First-principles data

ZrNi2Ge2 (I4/mmm, #139); r2SCAN-L; calculated band-gap energy: 0.0 eV
ZrTiGaC (Pm, #6), m/n superlattice, m = 1, n = 1; SevenNet-0 (machine-learned potential); G_VRH: 50.16 GPa; Hill Young's modulus EH: 132.7 GPa; Poisson's ratio (Hill): 0.322; isotropic aggregate VP: 5.689 km s⁻¹; transverse wave speed cT in a polycrystalline solid: 2.913 km s⁻¹; elastic Debye temperature θD: 389.5 K
ordered Si0.5Sn0.25Ge0.25 (P-4m2, #115), m/n superlattice, m = 3, n = 3; MACE-MPA-0 (machine-learned potential); incompressibility: 69 GPa
SnPbSb2O4ICl (Cm), 2 + 2 superlattice; hybrid DFT (HSE06); theoretical density: 6.265 g/cm³; mean nearest-neighbour distance: 2.386 Å; unit-cell parameter a: 13.79 Å; unit-cell edge length b: 5.612 Å; lattice parameter c: 10.90 Å; β (conventional cell): 90.51 °
B4 magnesium sulfide; hybrid DFT (HSE06); mean atomic volume: 23 Å³ per atom; vs lab value: MgS (Fm-3m): volume 17.61 Å³/atom (diffraction)
Cu3Sn (P63/mmc); LAK (remark: doubtful: it includes the strain energy of another functional's geometry); E_f: 0.1 eV/atom; vs lab value: Cu3Sn (ε): formation enthalpy -33 kJ/mol, or -0.085 eV/atom (298 K)
Si4N4SO (Cm, #8); hybrid DFT (HSE06); calculated band-gap energy: 6.1 eV
L12 TiCo3 (Pm-3m, #221); PBEsol+DMFT; largest long-lived d-shell local moment in the paramagnetic state: 0.372 μ_B; instantaneous d-shell moment (maximum over sites): 1.615 μ_B; effective mass enhancement: 1.675
Pd2AlCu (P4/mmm, #123), m/n superlattice, m = 1, n = 1; MS2; mean atomic volume: 13 Å³ per atom
MgMnW2O8 (P2, #3), m/n superlattice, m = 1, n = 1; optB88-vdW (remark: not the ground state); calculated band-gap energy: 1.4 eV
AgAu (Pm-3m, #221), m/n superlattice, m = 1, n = 1; hybrid DFT (HSE06); D(E) averaged from about 0.4 eV below to about 0.4 eV above EF: 0.234 states/eV per atom
L12 Pt3Ag (Pm-3m); DFT-PBEsol; E_f: 0.0 eV/atom
ordered IrSn0.5Ge0.5 (P-6m2, #187), m/n superlattice, m = 1, n = 1; DFT (LDA) (remark: doubtful: it includes the strain energy of another functional's geometry); E_f: -0.1 eV/atom
CsRbHfF4Br2 (P2/m), 2 + 2 superlattice; DFT (r2SCAN); mean atomic volume: 27 Å³ per atom
Mg2HgAs2 (P3m1, #156); HSEsol; median energy of optical transitions: 3.056 eV
Ba2AlGaSn2H2 (P3m1, #156), m/n superlattice, m = 1, n = 1; TASK; hole conductivity effective mass (directional harmonic mean): 0.128 m_0
post-perovskite calcium stannate; hybrid DFT (HSE06); unit-cell parameter a: 3.120 Å; unit-cell edge length b: 10.37 Å; lattice parameter c: 7.525 Å; theoretical density: 5.643 g/cm³; mean nearest-neighbour distance: 2.120 Å; mean bond length at the Ca site for 8-fold coordination: 2.483 Å; vs lab value: CaSnO3 (perovskite type, Pnma): density 5.572 g/cm³ (X-ray cell volume)
La2Se3 (lanthanum(III) selenide) (P2_1/m, #11); PET-OMat-S (machine-learned potential); E_f: -2.0 eV/atom; vs lab value: La2Se3 (cubic, I-43d): formation enthalpy -933 kJ/mol (298 K)
Ba2Sr2Pt2AuZn (P-6m2, #187), m/n superlattice, m = 2, n = 2; DFT-PBEsol; D(E) averaged from about 0.4 eV below to about 0.4 eV above EF: 0.670 states/eV per atom
Sc2Al (P63/mmc); MACE-MPA-0 (machine-learned potential); E_f: -0.4 eV/atom
SrAgBiS3 (P2_1/m, #11); hybrid DFT (HSE06); E_f: -0.9 eV/atom
Mo3WTe2S2Se4 (Pm, #6), m/n superlattice, m = 4, n = 4; rev-vdW-DF2; E_f: -0.6 eV/atom
AgInSe2 (silver indium selenide) (R-3m, #166); DFT (r2SCAN); calculated band-gap energy: 0.0 eV; vs lab value: AgInSe2 (chalcopyrite, I-42d): band gap 1.24 eV
Hg4SrAs2 (R-3m); DFT-PBEsol; D(E) averaged from about 0.4 eV below to about 0.4 eV above EF: 0.331 states/eV per atom
ScAlTe2 (P-3m1, #164), m/n superlattice, m = 4, n = 4; DFT-PBEsol; mean atomic volume: 25 Å³ per atom
Cr3Si-type Nb3Sb; MS-B86bl; calculated band-gap energy: 0.0 eV; vs lab value: band gap 0 eV (a metal, no gap)
Zn4S2TeSe (P222_1, #17), m/n superlattice, m = 2, n = 2; Stillinger-Weber (force field); incompressibility: 84 GPa
CsKCAs2 (C2/m, #12), m/n superlattice, m = 2, n = 2; DFT-PBEsol (remark: doubtful); average ε∞: 4.456; long-wavelength index of refraction (isotropic average): 2.111
FeReAu2Ga4 (P2/m), 2 + 2 superlattice; HISS; total magnetic moment per atom: 0.3 μB/atom
Re2AlGaSi2 (P2_1/m, #11), m/n superlattice, m = 2, n = 2; revPBE0; calculated band-gap energy: 1.6 eV
UNiP2 (P4/nmm, #129); PBEsol+SOC (remark: doubtful); total magnetic moment per atom: 0.2 μB/atom
SnAsSe3, sheet; DFT (r2SCAN); WF: 5.1 eV